Simulation summary

In the lab, NdCuGa3 (I4mm) shows an ordered moment of 2.33 μB (single crystal, for Nd, 0.3 K, single-crystal neutron diffraction).
Task: estimate the PBEsol result for NdCuGa3 (#107).
Answer: mean density of states in a window of roughly ±0.2 eV centred on EF 1.232 states/eV per atom, spin polarisation of the electronic states near the Fermi level 74.35 % and largest local magnetic moment (spin contribution) 3.056 Bohr magnetons

Q: What does r²SCAN give for CaAg4Al8Si (#99)?
A: The a-axis lattice constant is 4.253 Å and the cell parameter along the c axis is 14.56 Å.

As measured, FeSi2 (Cmce) has a formation enthalpy of -18.6 kcal/mol, or -0.269 eV/atom (298 K).
Task: estimate the r²SCAN result for FeSi2 (Cmce).
Answer: E_f -0.29 eV per atom

As measured, undoped CuGaS2 (I-42d) has a band gap of 2.49 eV.
Task: estimate the HISS result for Se substituting for Ga in chalcopyrite CuGaS2 (I-42d) (10% Se).
Answer: calculated widest gap in the density of states around EF 1.284 eV, calculated occupied-unoccupied gap 1.157 eV, total spin moment per cell 1 Bohr magnetons and largest local magnetic moment (spin contribution) 0.332 Bohr magnetons